When tetragonal Ga2AlBSb4 [No. 111] is calculated with DFT (PBEsol), the bulk modulus B is 61 GPa. When rhombohedral Ge4SF6 [No. 146] is calculated with SevenNet-l3i5+D3(BJ) (machine-learned potential), the bulk modulus B is 15 GPa. When hexagonal MoSi2 is calculated with DFT (PBEsol), the bulk modulus B is 221 GPa. In experiments on MoSi2 (tetragonal, I4/mmm), the bulk modulus is 188.7 GPa (298 K, sample density 5.966 g/cm3, about 95% dense). When CaAuB [P-6m2] is calculated with PET-OMat-S (machine-learned potential), the bulk modulus B is 82 GPa. We ran DFT (PBEsol) on tetragonal intermetallic CaTiNbIr2 [No. 119] and found that its bulk modulus B is 151 GPa. When hexagonal copper magnesium arsenide CuMgAs [No. 186] is calculated with HSEsol, the bulk modulus B is 65 GPa. When tetragonal calcium tungsten selenide CaWSe4 [No. 88] is calculated with PET-OMAD-S (machine-learned potential), the bulk modulus B is 37 GPa. We ran DFT (PBEsol) on Cu4SnAs10 [R3m] and found that its bulk modulus B is 31 GPa. When monoclinic strontium copper bismuth telluride SrCuBiTe3 [No. 11] is calculated with PET-OMat-S (machine-learned potential), the bulk modulus B is 31 GPa. We ran BEEF-vdW on tetragonal LaNaOTe [No. 129] and found that its bulk modulus B is 49 GPa. We ran PET-MAD-S 1.6 (machine-learned potential) on tetragonal intermetallic HfZrCu [No. 107] and found that its bulk modulus B is 104 GPa. We ran DFT (PBEsol) on V3PdN [Pm-3m] and found that its bulk modulus B is 253 GPa. When tetragonal scandium indium aluminum nitride ScInAl2N4 [No. 82] is calculated with DFT (PBEsol), the bulk modulus B is 169 GPa. When rhombohedral zirconium aluminum carbide Zr6AlC [No. 148] is calculated with MACE-MPA-0 (machine-learned potential), the bulk modulus B is 94 GPa. We ran DFT (PBEsol) on trigonal indium scandium molybdenum oxide InScMo2O8 [No. 164] and found that its bulk modulus B is 38 GPa. When cotunnite-type CaF2 is calculated with PET-OMAD-S (machine-learned potential), the bulk modulus B is 76 GPa. Measurements on it find a bulk modulus of 74 GPa (powder, diamond-anvil X-ray diffraction).